First-principles data

GAM predicts that LaFeCo [Imma, No. 74] has a magnetization M of 1.03 μB/atom.

SOGGA gives ZnV2O4 [I41/amd] (+2% biaxial strain in the (001) plane) a magnetization M of 0.00 μB/atom.

HSE12 gives Hf2FeIn [P4/mmm, No. 123] a magnetization M of 0.21 μB/atom.

LDA+U predicts that hexagonal Rb2MnF6 (spins alternating (0001) planes) has a magnetization M of 0.00 μB/atom.

MS2 predicts that CuMn2O4 [Fd-3m] (spins up-up-down-down) has a magnetization M of 0.00 μB/atom.

PBEsol predicts that Ta2TiWCo8 [P-4m2, No. 115] has a magnetization M of 0.22 μB/atom.

HSE06 gives FeCo2InN [P4/mmm, No. 123] a magnetization M of 0.88 μB/atom.

r2SCAN gives Pb3NiO4 [R-3c] a magnetization M of 0.25 μB/atom.

PBEsol predicts that Co2Pd3Pt4 [C2/m] (on the lattice of Co2Pd3Ni4) has a magnetization M of 0.61 μB/atom.

optB88-vdW predicts that Sr2CoO2Cl2 [I4/mmm, No. 139] has a magnetization M of 0.33 μB/atom.

HSE06 gives Co3Ni5 [P4/mmm, No. 123] a magnetization M of 1.16 μB/atom.

HSE06 predicts that DyRbSe2 [R-3m] has a magnetization M of 1.25 μB/atom.

rev-vdW-DF2 predicts that VPt2S4Te2 [C2/m] has a magnetization M of 0.14 μB/atom.

PBEsol gives Ti2Co4GaAl [P4/mmm, No. 123] (P4/mmm order with 100% unlike pairs) a magnetization M of 0.24 μB/atom.

PBEsol+SOC gives La2FeGaC [P4/mmm, No. 123] a magnetization M of 0.11 μB/atom.

In the lab, Fe3Pt (Pm-3m) shows a saturation moment per atom of 2.15 μB. LDA predicts that L12 Fe3Pt has a magnetization M of 2.02 μB/atom.

MN15-L gives Hf3VS8 [R-3m, No. 166] (remark: doubtful) a magnetization M of 0.08 μB/atom.

PBEsol+SOC predicts that NiO [R-3m] (+1.5% uniaxial strain along [1-100], other dimensions held) has a magnetization M of 0.00 μB/atom.

WC predicts that CoNi4Cu3 [P2/m, No. 10] (+1% biaxial strain in the (001) plane) has a magnetization M of 0.43 μB/atom.

PBEsol predicts that EuAgTeF [P4/nmm, No. 129] (+3% uniaxial strain along [110], other dimensions held) has a magnetization M of 1.75 μB/atom.

LDA gives Sc5Co4In [P4/mmm, No. 123] a magnetization M of 0.00 μB/atom.

WC predicts that In3TiCu2O6 [C2/m] (remark: doubtful) has a magnetization M of 0.05 μB/atom.

PBEsol predicts that NbCo4Pt [F-43m, No. 216] (+1.5% biaxial strain in the (001) plane) has a magnetization M of 0.79 μB/atom.

PBEsol gives Mn3Si [Fm-3m, No. 225] (+1% biaxial strain in the (001) plane, other dimensions held) (remark: doubtful) a magnetization M of 0.26 μB/atom.

r2SCAN predicts that Re4Fe2PtNi3 [P4mm] has a magnetization M of 0.51 μB/atom.

PBEsol predicts that Cr3As2O8 [P-1, No. 2] (on the lattice of Cu3As2O8) has a magnetization M of 0.92 μB/atom.

LDA predicts that FeNi5 [Pmmm] (+2.25% shear strain between [001] and [010]) has a magnetization M of 0.94 μB/atom.

MS2 gives BaMnSb [P4/nmm, No. 129] (remark: not the ground state) a magnetization M of 1.33 μB/atom.

LDA predicts that CoCuO4 [I41md, No. 109] (at 8 GPa) has a magnetization M of 0.28 μB/atom.

Experiment gives TiFe2Al (phase not stated) a saturation moment per atom of 0.0275 μB (4.2 K). r2SCAN gives TiFe2Al [P4/mmm, No. 123] a magnetization M of 0.16 μB/atom.

PBEsol predicts that CaCrCl6 [R-3, No. 148] has a magnetization M of 0.25 μB/atom.

PBEsol gives a 2D slab of CoCrS2Br2 (+2% uniaxial strain along a shortest lattice vector) a magnetization M of 0.50 μB/atom.